barium iridium germanide BaIrGe (No. 129), +3% biaxial strain in the (001) plane, other dimensions held / SevenNet-0 (machine-learned potential) (remark: without LO-TO splitting) / top optical phonon: 225 cm⁻¹
Mn-Fe-Al compound MnFeAl₂ (No. 123), +2% biaxial strain in the (100) plane / MACE-MPA-0 (machine-learned potential) (remark: without LO-TO splitting) / top optical phonon: 304 cm⁻¹
MgLu2O4 (Cmce) / GGA-PBEsol (remark: without LO-TO splitting) / top optical phonon: 699 cm⁻¹
tin germanide SnGe (No. 156), +1.5% biaxial strain in the (11-20) plane / MACE-MPA-0+D3(BJ) (machine-learned potential) (remark: without LO-TO splitting) / top optical phonon: 213 cm⁻¹
barium yttrium fluoride BaYF₅ (No. 123), -2.25% biaxial strain in the (001) plane, other dimensions held / r²SCAN (remark: without LO-TO splitting) / top optical phonon: 450 cm⁻¹
ilmenite LN, +1% biaxial strain in the (11-20) plane / CHGNet 0.3.0 (machine-learned potential) (remark: without LO-TO splitting) / top optical phonon: 714 cm⁻¹ [experimental value: unstrained LiNbO3 (R-3): highest zone-centre phonon 738 cm⁻¹ (powder, Raman scattering)]
cadmium tin oxide CdSn₄O₅ (No. 119), on the lattice of CdZn4O5 / MACE-MPA-0 (machine-learned potential) (remark: without LO-TO splitting) / top optical phonon: 728 cm⁻¹
Pd-Al compound PdAl₂ (No. 225), +3.6% biaxial strain in the (001) plane, other dimensions held / optB88-vdW (remark: without LO-TO splitting) / top optical phonon: 251 cm⁻¹
silver nickel vanadium sulfide AgNi₂VS₄ (No. 111), +1.2% uniaxial strain along [110] / r²SCAN (remark: without LO-TO splitting) / top optical phonon: 443 cm⁻¹
BaSrCdBr6 (Imm2) / r²SCAN (remark: without LO-TO splitting) / top optical phonon: 150 cm⁻¹
Cr3Al (Pm-3n), on the lattice of Cr3Si / MACE-MPA-0 (machine-learned potential) (remark: without LO-TO splitting) / top optical phonon: 446 cm⁻¹
Ta-Cr compound TaCr₂ (No. 227), +0.75% biaxial strain in the (111) plane / r²SCAN (remark: without LO-TO splitting) / top optical phonon: 411 cm⁻¹